First-principles data

[DFT-r2SCAN] orthorhombic CsCNSe(010) surface [No. 62], d_slab = 9.5 Å: calculated E_g^dir = 4.218 eV
[DFT-PBEsol] RbSnCl2I [P-1], (110) surface, 4.6 Å film: calculated E_g^dir = 3.583 eV
[DFT-PBEsol] orthorhombic ZnMgO2 [No. 51]: calculated E_g^dir = 2.666 eV; vs experiment: ZnMgO2 (alloy, P63mc): band gap = 4.5 eV (film)
[rVV10] Bi2Sb2S3Te3 [P2/m], sheet, 2 layers: calculated E_g^dir = 0.385 eV